- ordered Mg0.25Cd0.25Zn0.5Te [Pm]: HSE06@PBE calculated direct band gap 1.890 eV
- YAlO3 [R32], at 4 GPa: r2SCAN meta-GGA calculated direct band gap 4.981 eV
- ZnLa2P2Te [P-6m2], biaxially strained by +1.5% in the (0001) plane: DFT (PBEsol) calculated direct band gap 1.554 eV
- ordered Cd0.25Mg0.75O [Cm], under +3.6% shear between [010] and [001]: PBE0@PBE calculated direct band gap 3.953 eV
- ordered Mg0.5Zn0.5O [R3m], (0001)-plane biaxial strain: +2.4%, cell clamped out of plane: DFT-LDA calculated direct band gap 1.761 eV [measured: Mg0.5Zn0.5O (alloy, P63mc): band gap 4.5 eV (film)]
- LiCuH2 [I-42d]: optB88-vdW calculated direct band gap 2.691 eV
- WS2, sheet, on the lattice of WSe2: revPBE calculated direct band gap 1.341 eV
- ScInO3 [R32], biaxially strained by -1% in the (0001) plane: PBE0 calculated direct band gap 5.594 eV
- AlGaPAs [Cm]: r2SCAN meta-GGA calculated direct band gap 1.996 eV
- wurtzite GaN, uniaxially strained by +1% along [1-100]: DFT (PBE) calculated direct band gap 1.654 eV [measured: unstrained GaN (P63mc): band gap 3.4 eV (bulk)]
- Pb2TiSnO6 [P4/mmm]: DFT-LDA calculated direct band gap 1.697 eV
- SnTiSSe3 [P3m1]: RPBE (remark: doubtful: the gap is so narrow that the bands may be crossed or inverted) calculated direct band gap 0.268 eV